Computed values

1. ZrGeTe$_{4}$ (Cmc2$_{1}$): HSE06 theoretical electronic band gap 0.79 eV; vs observed: band gap = 0.5 eV (photoresponse onset)
2. NiRhF$_{7}$ (Imma): r²SCAN+U site magnetic moment (max.) 1.64 μB, magnetization 0.00 T, abs(P(E$_{F}$)) 99 %, lowest energy among non-FM spin configurations, referenced to FM -26 meV per magnetic atom